A15 Mo3Si (Pm-3n) by optB88-vdW => bulk modulus B 246 GPa
rock-salt SrO by PBE0 => bulk modulus B 93 GPa; vs lab value: bulk modulus = 91 GPa (halite, 298 K, isothermal)
omega-WB2 by PBE+D3 => bulk modulus B 338 GPa; vs lab value: bulk modulus = 349 GPa (powder, ultrasonic)
K2Ca(CO3)2 (R-3m) by BLYP => bulk modulus B 37 GPa; vs lab value: bulk modulus = 46.9 GPa (single crystal, 295 K, single-crystal and powder synchrotron XRD in a diamond anvil cell)